First-principles data

Compound, Space group, System, Functional, Remark, Result, experiment
Ca2V2O7, P-1, "+2% biaxial strain in the (001) plane, other dimensions held", r2SCAN+D3(BJ)-ATM, -, calculated VBM–CBM gap 3.14 eV, "unstrained Ca2V2O7 (P-1): band gap = 2.67 eV (powder, UV-visible absorption edge)"
orthorhombic InBPSb, "Pmm2, no. 25", -, DFT (PBEsol), -, frequency of the lowest Γ-point optical mode (negative values denote imaginary frequencies) 19.09 cm^-1, -
tetragonal Co4SiGe, "P4/mmm, no. 123", -, r2SCAN-L, doubtful, spin polarisation near the Fermi level -22.19 %; maximum atom-resolved spin moment 0.197 μ_B, -
rhombohedral Hf2GaC, "R3m, no. 160", -, HSEsol, -, DOS within ~0.2 eV of E_F 0.193 states/eV per atom; mean carrier speed at the Fermi energy 7.477 10⁵ m/s, -
MoNbW2C2, Pm, -, r2SCAN meta-GGA, -, cell volume per atom 12.8 Å^3/atom, -
löllingite (FeAs2), -, at a pressure of 2 GPa, r2SCAN meta-GGA, -, lattice constant a 5.233 Å; unit-cell parameter b 5.939 Å; unit-cell parameter c 2.855 Å; density ρ 7.698 g/cm³; mean NN distance 2.347 Å; shortest Fe–neighbor distance in the first coordination shell 2.347 Å, "FeAs2 (Pnnm): a = 5.301, b = 5.986, c = 2.882 Å (powder, on the paper's own axes); FeAs2 (loellingite, Pnnm) at ambient pressure: density = 7.4 g/cm³"
rhombohedral Hf2NiSn3, "R-3m, no. 166", -, PET-OMat-S (machine-learned potential), -, Voigt–Reuss–Hill shear modulus 36.80 GPa; E_VRH 98.17 GPa; single-crystal elastic constant C11 131.2 GPa; single-crystal elastic constant C12 78.15 GPa; single-crystal elastic constant C13 62.29 GPa; single-crystal elastic constant C33 238.3 GPa, -
orthorhombic Ba3CaSe4, "Cmmm, no. 65", -, DFT (PBEsol), -, ⟨ε_∞⟩ 5.649; isotropically averaged refractive index n(λ → ∞) 2.377, -
tetragonal Ba2LiCu, "P4/mmm, no. 123", -, PET-MAD-S 1.6 (machine-learned potential), -, single-crystal elastic constant C44 11.25 GPa; Voigt-Reuss-Hill Poisson ratio ν_VRH 0.278; polycrystalline longitudinal sound velocity 2.558 km s⁻¹; v_t (polycrystal) 1.419 km s⁻¹; Debye temperature from elastic constants 144.3 K, -
Sr2SeBr2, C2/m, -, HSE06+D3, -, calculated VBM–CBM gap 4.43 eV, -
rhombohedral GaAlB3N5, "R3m, no. 160", at a pressure of 20 GPa, r2SCAN meta-GGA, -, cell volume per atom 7.4 Å^3/atom, -
orthorhombic BaSrCuSb2, "Cmc21, no. 36", -, r2SCAN meta-GGA, -, "density ρ 5.330 g/cm³; mean NN distance 2.967 Å; lattice constant a 4.699 Å; unit-cell parameter b 17.84 Å; unit-cell parameter c 7.911 Å; ⟨d_NN⟩ (Cu site, 4-fold coordination) 2.756 Å", -
orthorhombic ZrPd3Au2, "Cmmm, no. 65", (001)-plane biaxial strain: -2%, DFT (PBEsol), -, cell volume per atom 15.8 Å^3/atom, -
tetragonal RuPtCoNi5, "P4/mmm, no. 123", -, SevenNet-0 (machine-learned potential), -, formation energy 0.02 eV per atom, -
Hf2VS2Se4, P3m1, -, vdW-DF-cx, -, magnetic moment per atom 0.12 μB per atom, -
orthorhombic LiMg2Ir3Ni3Ga3, "Imm2, no. 44", -, PET-OMat-S (machine-learned potential), -, B_0 151 GPa, -
weberite-type La3TaO7, -, uniaxial strain ε = -2% along [010], r2SCAN0+SOC, -, calculated VBM–CBM gap 5.97 eV, "unstrained La3TaO7 (orthorhombic weberite, Cmcm): band gap = 4.6 eV"
orthorhombic V3Au5, "Amm2, no. 38", -, HSE06 hybrid DFT, -, magnetic moment per atom 1.14 μB per atom, -
monoclinic Pb2Sn2HgTe5, "Cm, no. 8", -, rev-vdW-DF2, -, cell volume per atom 34.6 Å^3/atom, -
ScIn3GaN5, R3m, -, HSE06 hybrid DFT, -, frequency of the lowest Γ-point optical mode (negative values denote imaginary frequencies) 57.02 cm^-1, -
trigonal Sn3S2Se4, "P3m1, no. 156", -, optB88-vdW, without LO-TO splitting, highest phonon wavenumber at q = 0 (without LO–TO splitting) 293 cm^-1, -
rhombohedral BaSrNBr, "R3m, no. 160", -, PET-OMAD-S (machine-learned potential), without LO-TO splitting, highest phonon wavenumber at q = 0 (without LO–TO splitting) 355 cm^-1, -
Ba3Pd3Zn3Ga2Si, Cm, -, DFT-LDA, -, DOS within ~0.4 eV of E_F 0.605 states/eV per atom, -
CdHgMg5S7, R3m, -, optB88-vdW, doubtful: it includes the strain energy of another functional's geometry, formation energy -1.28 eV per atom, -
ZnZr2N, R3m, -, DFT (PBEsol), -, ⟨ρλ⟩ (orientational average) 14.59 10⁻¹⁶ Ω m²; basal-plane ρλ 13.81 10⁻¹⁶ Ω m²; ρλ figure of merit for c-axis transport 16.44 10⁻¹⁶ Ω m²; Voigt-Reuss-Hill Poisson ratio ν_VRH 0.293; polycrystalline longitudinal sound velocity 5.664 km s⁻¹; v_t (polycrystal) 3.062 km s⁻¹, -
monoclinic Cu2ZnIn2Se4S, "Cm, no. 8", -, PET-OMat-S (machine-learned potential), -, cell volume per atom 24.2 Å^3/atom, -
α-Ga2O3, "R-3c, no. 167", "(10-10) in-plane biaxial strain of +3%, no out-of-plane cell relaxation", DFT (PBEsol), -, calculated direct band gap 2.227 eV, "unstrained Ga2O3 (α (corundum), R-3c): smallest direct gap = 5.3 eV"
γ-GaSe, R3m, "+2% uniaxial strain along [1-100], other dimensions held", r2SCAN meta-GGA, -, calculated direct band gap 1.266 eV, unstrained GaSe (R3m): band gap = 2.0 eV
monoclinic ScSbO4, "P21/c, no. 14", -, r2SCAN+D3(BJ), -, frequency of the lowest Γ-point optical mode (negative values denote imaginary frequencies) 116.9 cm^-1; ⟨ε_∞⟩ 4.158; isotropically averaged refractive index n(λ → ∞) 2.039, -
trigonal Pt7Ni2, "P-31m, no. 162", at a pressure of 5 GPa, DFT (PBEsol), -, cell volume per atom 13.9 Å^3/atom, -
monoclinic Na2Pb2S3, "C2/m, no. 12", uniaxial strain ε = +1.5% along [001], r2SCAN meta-GGA, -, elastic strain energy 0.585 meV/atom; uniaxial stress σ (positive in tension) 0.440 GPa, -
hexagonal LaZnCd, "P63/mmc, no. 194", -, PET-OMat-S (machine-learned potential), -, formation energy -0.35 eV per atom, -